| formula | symmetry | method | remark | magnetization M [μB per atom] | expt. |
|---|---|---|---|---|---|
| D022 TaPd3 | I4/mmm | revTPSS | - | 0.00 | - |
| europium(III) vanadate (EuVO$_{4}$) | I4$_{1}$/amd | HSEsol | - | 1.00 | - |
| FeTe$_{2}$O$_{5}$Br | P2$_{1}$/c | revPBE | it relaxed far from the starting structure; in its own antiferromagnetic order | 0.00 | - |
| YFe$_{3}$ intermetallic | R$\bar{3}$m | r2SCAN0 | - | 1.90 | saturation moment per atom 1.25 μB |
| orthorhombic YFO | Pnma | vdW-DF3-opt2 | in its own antiferromagnetic order | 0.00 | - |
| C15 ZrMo2 | Fd-3m | HSEsol | - | 0.00 | - |
| dithorium trisulfide (Th$_{2}$S$_{3}$) | Pnma | PBE0 | - | 0.00 | - |
| CuB2O4 | I-42d, tetragonal | DFT-PBE | in its own antiferromagnetic order | 0.00 | - |
| HoIr intermetallic | Pm$\bar{3}$m | vdW-DF2 | 4f moments left out | 0.00 | - |
| PrNi$_{5}$ intermetallic | P6/mmm | MS2 | 4f moments left out | 0.35 | - |
| B20 cobalt monosilicide | - | vdW-DF-cx | - | 0.00 | - |
| NaFeO2 | Pna21 | DFT-r2SCAN | in its own antiferromagnetic order | 0.00 | NaFeO2 (R-3m): saturation moment per atom 1.25 μB (in a saturating field, pulsed-field magnetization to 25 T) |
| CuAl2-type Zr$_{2}$Ni | - | DFT (LDA) | - | 0.00 | - |
| trinickel tellurate (Ni$_{3}$TeO$_{6}$) | R3 | vdW-DF2 | - | 0.20 | - |
| orthoferrite YbFO | Pnma | revPBE+D3 | - | 0.74 | saturation moment per atom 0.009 μB (orthoferrite, in a saturating field, weak ferromagnetic moment of canted antiferromagnet) |
| CrF2 | P21/c | DFT-PBE | in its own antiferromagnetic order | 0.00 | - |